{"formula": "monoclinic In₂AlGaSb₃As", "sg": "Cm, #8", "xc": "GGA-PBEsol", "calculated bandgap energy [eV]": 0.00}
{"formula": "monoclinic scandium niobate (ScNbO₄)", "sg": "P2₁, #4", "xc": "HSE", "calculated bandgap energy [eV]": 4.08, "lab value": "ScNbO4 (P2/c): optical gap 4.8 eV (from a fit with excitons, not a Tauc plot, at room temperature, by diffuse reflectance, on a powder)"}
{"formula": "rock-salt zirconium carbide", "case": "at 20 GPa", "xc": "LDA", "remark": "without LO-TO splitting", "highest-frequency Γ mode without LO–TO splitting [cm-1]": 511, "lab value": "ZrC (Fm-3m) at ambient pressure: zone-centre TO phonon 13 THz (zone-centre optical mode, TO and LO not distinguished)"}
{"formula": "trigonal Ge₃C", "sg": "P3m1, #156", "xc": "vdW-DF-C09", "remark": "without LO-TO splitting", "highest-frequency Γ mode without LO–TO splitting [cm-1]": 602}
{"formula": "thortveitite-type indium germanate", "sg": "C2/m, #12", "case": "at 10 GPa", "xc": "GGA-PBEsol", "longest center-to-vertex distance in the Ge coordination polyhedron [angstrom]": 1.747, "relative volume change [%]": -6.731}
{"formula": "trigonal ZrWMo₄N₆", "sg": "P3m1, #156", "xc": "GGA-PBEsol", "cell length a [angstrom]": 2.864, "length of lattice vector c [angstrom]": 17.16, "ρ [g/cm³]": 10.12, "average distance from each atom to its closest neighbor [angstrom]": 2.163, "shortest Mo–X distance (X in the first shell) [angstrom]": 2.138, "longest center-to-vertex distance in the Mo coordination polyhedron [angstrom]": 2.201}
{"formula": "HfNbTi2O8", "sg": "Cmmm", "xc": "SevenNet-l3i5 (machine-learned potential)", "lowest zone-center optical phonon frequency (negative if imaginary) [cm-1]": 76.86}
{"formula": "monoclinic Sc₄AlGaN₆", "sg": "C2, #5", "xc": "GGA-PBE", "lowest zone-center optical phonon frequency (negative if imaginary) [cm-1]": 138.9, "mean clamped-ion dielectric constant": 9.245}
{"formula": "tetragonal Tl₅AlBi₆", "sg": "I4/mmm, #139", "xc": "PET-OMAD-S (machine-learned potential)", "V/N [Å3/atom]": 29.0}
{"formula": "OsAl2", "sg": "I4/mmm", "case": "+1.6% biaxial strain in the (001) plane", "xc": "GW (G₀W₀@PBE)", "calculated smallest valence-to-conduction band gap at the same k-point [eV]": 1.633}
{"formula": "BaMn2SnO6", "sg": "P4/mmm", "xc": "GGA-PBEsol", "cell length a [angstrom]": 3.849, "length of lattice vector c [angstrom]": 7.631, "ρ [g/cm³]": 6.784, "average distance from each atom to its closest neighbor [angstrom]": 2.060, "shortest O–X distance (X in the first shell) [angstrom]": 1.869, "longest center-to-vertex distance in the O coordination polyhedron [angstrom]": 1.946}
{"formula": "rhombohedral La₂GeCl₂", "sg": "R3̄m, #166", "xc": "r²SCAN+D3(BJ)", "formation energy from the elements [eV per atom]": -2.00}
{"formula": "orthorhombic Mg₇HgSe₆Te₂", "sg": "Amm2, #38", "xc": "PBE0@PBE", "calculated smallest valence-to-conduction band gap at the same k-point [eV]": 3.000}
{"formula": "rock-salt strontium sulfide", "xc": "GGA-PBE", "V/N [Å3/atom]": 28.2, "lab value": "volume 27.27 Å³/atom (diffraction)"}
{"formula": "SrCaCd4Sb4", "sg": "P-3m1", "case": "+1% biaxial strain in the (0001) plane, other dimensions held", "xc": "GGA-PBEsol", "density of states at the Fermi level [states/eV per atom]": 0.021, "elastic strain energy [meV atom⁻¹]": 1.623, "mean in-plane normal stress in the tension-positive convention [GPa]": 1.064}
{"formula": "orthorhombic Hf₃TiVN₅", "sg": "Imm2, #44", "case": "+2% uniaxial strain along [010]", "xc": "GGA-PBEsol", "remark": "doubtful", "mean density of states in a window of roughly ±0.2 eV centred on EF [states/eV per atom]": 0.543}
{"formula": "monoclinic GeSiO₄", "sg": "Cm, #8", "case": "Cm order with 25% unlike pairs", "xc": "PBEsol+D3", "remark": "doubtful: it includes the strain energy of another functional's geometry", "total energy minus that of the Cm configuration in which 75% of pairs are unlike [meV atom⁻¹]": -0.202}
{"formula": "hexagonal scandium arsenide (ScAs)", "sg": "P6₃/mmc, #194", "case": "started as NiAs type", "xc": "r²SCAN", "formation energy from the elements [eV per atom]": -1.53, "lab value": "ScAs (Fm-3m): formation enthalpy -268 kJ/mol (298 K, thermochemical tables)"}
{"formula": "trigonal ZnCdHg₂S₂Te₂", "sg": "P3m1, #156", "xc": "LDA", "cell length a [angstrom]": 4.249, "length of lattice vector c [angstrom]": 27.93, "ρ [g/cm³]": 6.833, "average distance from each atom to its closest neighbor [angstrom]": 2.505, "shortest S–X distance (X in the first shell) [angstrom]": 2.297, "longest center-to-vertex distance in the S coordination polyhedron [angstrom]": 2.581}
{"formula": "L12 NbZn3", "sg": "Pm-3m", "xc": "GGA-PBEsol", "V/N [Å3/atom]": 14.5, "lab value": "volume 15.22 Å³/atom (diffraction)"}
{"formula": "orthorhombic TaNbP₂", "sg": "Imm2, #44", "case": "+0.8% biaxial strain in the (001) plane", "xc": "GGA-PBEsol", "elastic strain energy [meV atom⁻¹]": 2.216, "mean in-plane normal stress in the tension-positive convention [GPa]": 2.917}
{"formula": "monoclinic TaTi₂ReS₈", "sg": "P2/m, #10", "xc": "r²SCAN+D3(BJ)", "formation energy from the elements [eV per atom]": -1.18}
{"formula": "tetragonal PtAg₂Au₃", "sg": "P4mm, #99", "xc": "EAM (force field)", "lowest zone-center optical phonon frequency (negative if imaginary) [cm-1]": 38.58}
{"formula": "Hf3Sn3N8", "sg": "R-3m", "xc": "MACE-MPA-0 (machine-learned potential)", "arithmetic mean of the Voigt and Reuss shear moduli [GPa]": 77.36, "modulus of elasticity (Hill average) [GPa]": 200.1, "elastic stiffness constant C11 [GPa]": 298.4, "elastic stiffness constant C12 [GPa]": 116.0, "elastic stiffness constant C13 [GPa]": 88.63, "elastic stiffness constant C33 [GPa]": 274.2}
{"formula": "Sr2VIrO6", "sg": "C2/m", "xc": "r²SCAN", "largest local magnetic moment (spin contribution) [μ_B]": 0.000}
{"formula": "V3Al3B5", "sg": "P63/mmc", "xc": "GGA-PBE", "V/N [Å3/atom]": 11.3}
{"formula": "tetragonal W₇Mo", "sg": "P4̄m2, #115", "case": "+2% uniaxial strain along [110], other dimensions held", "xc": "EAM (force field)", "elastic strain energy [meV atom⁻¹]": 9.047, "uniaxial stress (+ tensile, − compressive) [GPa]": 8.667}
{"formula": "tetragonal CaTiO3", "sg": "I4/mcm", "case": "+1% biaxial strain in the (001) plane", "xc": "GGA-PBE", "calculated smallest valence-to-conduction band gap at the same k-point [eV]": 2.246, "lab value": "unstrained CaTiO3 (orthorhombic perovskite, Pnma): smallest direct gap 3.5 eV (Gamma-Gamma, approximate)"}
{"formula": "MnN", "sg": "I4/mmm", "xc": "r²SCAN+rVV10", "mean density of states in a window of roughly ±0.4 eV centred on EF [states/eV per atom]": 0.297, "largest local magnetic moment (spin contribution) [μ_B]": 3.407, "lab value": "MnN (theta-MnN, tetragonally distorted NaCl type, I4/mmm): ordered moment 3.3 μB (for Mn, 300 K, neutron powder diffraction)"}
{"formula": "PbSr3F8", "sg": "C2/m", "xc": "GGA-PBEsol", "average of the 8 shortest interatomic distances from the Pb site [angstrom]": 2.538}
{"formula": "tetragonal LiCaSb", "sg": "P4/nmm, #129", "xc": "r²SCAN", "hole eff. mass (directional harmonic avg.) [m_0]": 0.302}
{"formula": "t-selenium", "xc": "optB88-vdW", "remark": "doubtful: it relaxed to a cell whose proportions differ from the given one's by over 8%", "V/N [Å3/atom]": 26.7, "lab value": "volume 27.26 Å³/atom (diffraction)"}